First-principles data

- hexagonal close-packed lutetium: DFT-PBEsol C13 23.20 GPa, C33 99.82 GPa, C44 34.58 GPa, unscreened plasma energy averaged over polarisation directions 4.382 eV, in-plane Drude plasma frequency 3.715 eV, c-axis unscreened plasma energy 5.477 eV [measured: C13 = 28 GPa (hcp, single crystal, 300 K), C33 = 80.9 GPa (single crystal), C44 = 26.79 GPa (hcp, single crystal, 300 K)]
- NaHg2 [P6/mmm]: DFT-PBEsol C13 17.18 GPa, C33 45.51 GPa, C44 9.44 GPa, polycrystalline Poisson's ratio ν (Hill average) 0.324, polycrystalline longitudinal elastic wave velocity v_l 2.260 km s⁻¹, speed of sound (shear waves, polycrystal) 1.154 km s⁻¹
- KYS₂ [R3̄m]: DFT-PBEsol C13 25.77 GPa, C33 77.19 GPa, C44 28.65 GPa, polycrystalline Poisson's ratio ν (Hill average) 0.237, polycrystalline longitudinal elastic wave velocity v_l 5.228 km s⁻¹, speed of sound (shear waves, polycrystal) 3.071 km s⁻¹
- BeCdZnTe3 [P3m1]: DFT-PBEsol C13 30.41 GPa, C33 99.10 GPa, C44 19.16 GPa, polycrystalline Poisson's ratio ν (Hill average) 0.304, polycrystalline longitudinal elastic wave velocity v_l 3.716 km s⁻¹, speed of sound (shear waves, polycrystal) 1.972 km s⁻¹
- indium [I4/mmm], at 4 GPa: DFT-PBEsol C13 61.43 GPa, C33 69.75 GPa, C44 19.08 GPa, polycrystalline Poisson's ratio ν (Hill average) 0.444, polycrystalline longitudinal elastic wave velocity v_l 3.031 km s⁻¹, speed of sound (shear waves, polycrystal) 0.960 km s⁻¹ [measured: In (A6 (tetragonal), I4/mmm) at ambient pressure: Poisson's ratio = 0.455, transverse speed of sound = 710 m/s; In (I4/mmm) at ambient pressure: C13 = 40.5 GPa (single crystal, 293 K), longitudinal speed of sound = 2.46 km/s (298 K); In (tetragonal, I4/mmm) at ambient pressure: C33 = 45.1 GPa (single crystal), C44 = 6.53 GPa (single crystal, 300 K, adiabatic)]
- PbTa2O6 [P-31m]: DFT (LDA) C13 67.14 GPa, C33 105.2 GPa, C44 44.42 GPa, polycrystalline Poisson's ratio ν (Hill average) 0.312, polycrystalline longitudinal elastic wave velocity v_l 4.492 km s⁻¹, speed of sound (shear waves, polycrystal) 2.350 km s⁻¹
- ordered Ga₀.₂₅Sc₀.₂₅Al₀.₅N [R3̄m]: DFT-PBEsol C13 86.05 GPa, C33 549.0 GPa, C44 147.4 GPa, polycrystalline Poisson's ratio ν (Hill average) 0.213, polycrystalline longitudinal elastic wave velocity v_l 9.616 km s⁻¹, speed of sound (shear waves, polycrystal) 5.804 km s⁻¹
- TaHfC₂ [R3̄m]: DFT-PBEsol C13 175.5 GPa, C33 552.1 GPa, C44 247.4 GPa, polycrystalline Poisson's ratio ν (Hill average) 0.205, polycrystalline longitudinal elastic wave velocity v_l 6.568 km s⁻¹, speed of sound (shear waves, polycrystal) 4.002 km s⁻¹
- NaSrSb [P6̄2m]: DFT-PBEsol C13 18.93 GPa, C33 66.98 GPa, C44 26.34 GPa, polycrystalline Poisson's ratio ν (Hill average) 0.205, polycrystalline longitudinal elastic wave velocity v_l 3.868 km s⁻¹, speed of sound (shear waves, polycrystal) 2.355 km s⁻¹
- AlB2-type vanadium diboride: DFT-PBEsol C13 134.5 GPa, C33 511.5 GPa, C44 243.0 GPa, polycrystalline Poisson's ratio ν (Hill average) 0.167, polycrystalline longitudinal elastic wave velocity v_l 11.06 km s⁻¹, speed of sound (shear waves, polycrystal) 6.993 km s⁻¹
- TiAlN2 [P-4m2]: DFT-PBE C13 145.8 GPa, C33 277.8 GPa, C44 97.90 GPa, polycrystalline Poisson's ratio ν (Hill average) 0.309, polycrystalline longitudinal elastic wave velocity v_l 9.009 km s⁻¹, speed of sound (shear waves, polycrystal) 4.734 km s⁻¹
- BeZnS₂ [P4̄m2]: DFT-PBE C13 49.78 GPa, C33 126.8 GPa, C44 58.43 GPa, polycrystalline Poisson's ratio ν (Hill average) 0.218, polycrystalline longitudinal elastic wave velocity v_l 6.151 km s⁻¹, speed of sound (shear waves, polycrystal) 3.695 km s⁻¹
- ordered Hf₀.₅Zr₀.₅N [P6̄m2]: DFT-r2SCAN C13 123.2 GPa, C33 560.8 GPa, C44 117.5 GPa, unscreened plasma energy averaged over polarisation directions 4.862 eV, in-plane Drude plasma frequency 3.395 eV, c-axis unscreened plasma energy 6.919 eV
- NiCuAl [P3m1]: DFT-r2SCAN C13 93.32 GPa, C33 308.8 GPa, C44 57.75 GPa, unscreened plasma energy averaged over polarisation directions 6.023 eV, in-plane Drude plasma frequency 5.453 eV, c-axis unscreened plasma energy 7.026 eV
- RuCuAl₂ [P4/mmm]: DFT-PBEsol C13 125.3 GPa, C33 254.8 GPa, C44 108.8 GPa, unscreened plasma energy averaged over polarisation directions 5.609 eV, in-plane Drude plasma frequency 5.878 eV, c-axis unscreened plasma energy 5.027 eV
- γ''-NbNi₃ [I4/mmm]: DFT-PBEsol C13 177.2 GPa, C33 339.6 GPa, C44 126.4 GPa, polycrystalline Poisson's ratio ν (Hill average) 0.313, polycrystalline longitudinal elastic wave velocity v_l 6.246 km s⁻¹, speed of sound (shear waves, polycrystal) 3.259 km s⁻¹
- TaVC [P3m1]: DFT-r2SCAN C13 130.1 GPa, C33 480.2 GPa, C44 95.76 GPa, unscreened plasma energy averaged over polarisation directions 2.965 eV, in-plane Drude plasma frequency 2.866 eV, c-axis unscreened plasma energy 3.154 eV
- β-PdZn [P4/mmm]: DFT (LDA) C13 176.8 GPa, C33 210.6 GPa, C44 102.6 GPa, unscreened plasma energy averaged over polarisation directions 7.515 eV, in-plane Drude plasma frequency 6.490 eV, c-axis unscreened plasma energy 9.230 eV
- nickel monoaluminide [P6̄m2]: DFT-PBEsol C13 106.0 GPa, C33 335.0 GPa, C44 96.50 GPa, polycrystalline Poisson's ratio ν (Hill average) 0.289, polycrystalline longitudinal elastic wave velocity v_l 6.670 km s⁻¹, speed of sound (shear waves, polycrystal) 3.635 km s⁻¹ [measured: NiAl (Pm-3m): Poisson's ratio = 0.313 (polycrystal, 295 K)]
- ordered Sc₀.₅In₀.₅N [R3̄m]: DFT-PBEsol C13 100.7 GPa, C33 374.2 GPa, C44 103.9 GPa, polycrystalline Poisson's ratio ν (Hill average) 0.244, polycrystalline longitudinal elastic wave velocity v_l 7.381 km s⁻¹, speed of sound (shear waves, polycrystal) 4.295 km s⁻¹
- ordered YSc₀.₅Ga₀.₅N₂ [R3̄m]: DFT-PBEsol C13 97.27 GPa, C33 361.3 GPa, C44 84.76 GPa, polycrystalline Poisson's ratio ν (Hill average) 0.300, polycrystalline longitudinal elastic wave velocity v_l 7.147 km s⁻¹, speed of sound (shear waves, polycrystal) 3.817 km s⁻¹
- In₂AlP₂As [I4̄m2]: DFT (LDA) C13 57.94 GPa, C33 101.2 GPa, C44 45.96 GPa, polycrystalline Poisson's ratio ν (Hill average) 0.293, empirical Vickers hardness estimate 5.344 GPa, polycrystalline longitudinal elastic wave velocity v_l 5.136 km s⁻¹
- IrCu [P4/mmm]: DFT-PBEsol C13 231.3 GPa, C33 272.0 GPa, C44 122.5 GPa, polycrystalline Poisson's ratio ν (Hill average) 0.356, polycrystalline longitudinal elastic wave velocity v_l 4.770 km s⁻¹, speed of sound (shear waves, polycrystal) 2.256 km s⁻¹
- ordered InP₀.₅As₀.₅ [R3̄m]: DFT-r2SCAN C13 58.46 GPa, C33 115.7 GPa, C44 45.68 GPa, polycrystalline Poisson's ratio ν (Hill average) 0.300, polycrystalline longitudinal elastic wave velocity v_l 4.443 km s⁻¹, speed of sound (shear waves, polycrystal) 2.374 km s⁻¹
- CaAl2C2 [P-3m1]: DFT-PBEsol C13 48.99 GPa, C33 244.6 GPa, C44 108.6 GPa, polycrystalline Poisson's ratio ν (Hill average) 0.165, polycrystalline longitudinal elastic wave velocity v_l 9.579 km s⁻¹, speed of sound (shear waves, polycrystal) 6.069 km s⁻¹
- SrSi2 [P-3m1]: WC C13 31.55 GPa, C33 70.22 GPa, C44 45.16 GPa, unscreened plasma energy averaged over polarisation directions 3.301 eV, in-plane Drude plasma frequency 3.563 eV, c-axis unscreened plasma energy 2.701 eV
- Al2AsP [R-3m]: DFT-r2SCAN C13 61.50 GPa, C33 168.7 GPa, C44 59.66 GPa, unscreened plasma energy averaged over polarisation directions 5.005 eV, in-plane Drude plasma frequency 5.159 eV, c-axis unscreened plasma energy 4.682 eV
- ScCu₂ [I4/mmm]: DFT-PBEsol C13 87.95 GPa, C33 185.2 GPa, C44 55.81 GPa, polycrystalline Poisson's ratio ν (Hill average) 0.317
- InAl₂Sb₂As [I4̄m2]: DFT-PBEsol C13 41.93 GPa, C33 76.61 GPa, C44 34.52 GPa, polycrystalline Poisson's ratio ν (Hill average) 0.285, empirical Vickers hardness estimate 4.137 GPa, polycrystalline longitudinal elastic wave velocity v_l 4.398 km s⁻¹
- RhNiAl₂ [P4/mmm]: DFT-PBEsol C13 161.6 GPa, C33 246.0 GPa, C44 123.2 GPa, polycrystalline Poisson's ratio ν (Hill average) 0.304, polycrystalline longitudinal elastic wave velocity v_l 6.527 km s⁻¹, speed of sound (shear waves, polycrystal) 3.461 km s⁻¹
- InAl₂P₂As [I4̄m2]: DFT-PBEsol C13 57.76 GPa, C33 107.8 GPa, C44 50.68 GPa, polycrystalline Poisson's ratio ν (Hill average) 0.280, empirical Vickers hardness estimate 5.858 GPa, polycrystalline longitudinal elastic wave velocity v_l 5.849 km s⁻¹
- BeCdSSe [P3m1], -1.5% biaxial strain in the (0001) plane: DFT-PBEsol C13 44.82 GPa, C33 170.4 GPa, C44 23.29 GPa, strain energy 3.065 meV/atom, average in-plane normal stress (+ tensile, − compressive) -1.649 GPa, polycrystalline Poisson's ratio ν (Hill average) 0.324